DFT results

At the LDA level, B5 Ga1 N5 P1 (#156) shows a near-Fermi-level density of states (DOS, window half-width ≈ 0.4 eV) of 0.136 states/eV per atom.
At the RPBE+SOC level, Ge6 Pb1 Si4 Sn1 (#6) shows a near-Fermi-level density of states (DOS, window half-width ≈ 0.4 eV) of 0.051 states/eV per atom.
According to WC, Ti6CN5 (P2/m) (+2.4% biaxial strain in the (001) plane) has a near-Fermi-level density of states (DOS, window half-width ≈ 0.4 eV) of 0.393 states/eV per atom.
According to PBE, Nb1 O8 Ru2 W1 (#10) ((100) plane strained biaxially by +1.6%) has a near-Fermi-level density of states (DOS, window half-width ≈ 0.4 eV) of 0.610 states/eV per atom, an E_strained − E_unstrained of 2.993 meV/atom and an avg. in-plane stress (+ = tension) of 2.406 GPa.
When GeFe2O4 (Fd-3m) is measured, the ordered moment is 4.05 μB (for Fe, the largest amplitude of a modulated moment, at 1.8 K, by neutron diffraction, on a powder). At the PBEsol level, GeFe2O4 (Fd-3m) (-0.75% biaxial strain in the (111) plane) shows a near-Fermi-level density of states (DOS, window half-width ≈ 0.4 eV) of 0.447 states/eV per atom, a spin polarization near the Fermi level of -98.73 %, a highest spin moment of any atom of 3.408 μ_B and an E_strained − E_unstrained of 0.771 meV/atom.
According to r2SCAN+rVV10, As (#74) (2 GPa) has a near-Fermi-level density of states (DOS, window half-width ≈ 0.4 eV) of 0.120 states/eV per atom.
According to r2SCAN, O8 Ru3 W1 (#10) ((001) plane strained biaxially by +3%) (remark: doubtful: the average over energy may be far from the value at the Fermi level itself, and can even change the other way) has a near-Fermi-level density of states (DOS, window half-width ≈ 0.4 eV) of 0.535 states/eV per atom.
According to GFN1-xTB (tight binding), C6 Si5 V1 (#115) (+0.75% [001] uniaxial strain) has a near-Fermi-level density of states (DOS, window half-width ≈ 0.4 eV) of 0.385 states/eV per atom, an E_strained − E_unstrained of 0.372 meV/atom and a tension-positive uniaxial stress of 1.359 GPa.
According to AM05, spinel NiIn2S4 has a near-Fermi-level density of states (DOS, window half-width ≈ 0.4 eV) of 0.668 states/eV per atom, a spin polarization near the Fermi level of -29.02 % and a highest spin moment of any atom of 0.795 μ_B.
At the AM05 level, Al6 C10 Hf3 Ti3 (#164) (at the lattice parameters of Hf3V3Al6C10) shows a near-Fermi-level density of states (DOS, window half-width ≈ 0.4 eV) of 0.120 states/eV per atom.
In the lab, MnTe (NiAs type, P63/mmc) shows an ordered moment of 5 μB (for Mn). According to PBE, α-MnTe (ferromagnetic (0001) sheets with alternating magnetization) has a near-Fermi-level density of states (DOS, window half-width ≈ 0.4 eV) of 0.282 states/eV per atom, a highest spin moment of any atom of 3.986 μ_B and an energy difference ΔE with respect to the ferromagnetically initialised state of -148.8 meV per Mn atom.
At the PBE level, Cu4 In7 Sn1 (#215) shows a near-Fermi-level density of states (DOS, window half-width ≈ 0.4 eV) of 0.344 states/eV per atom.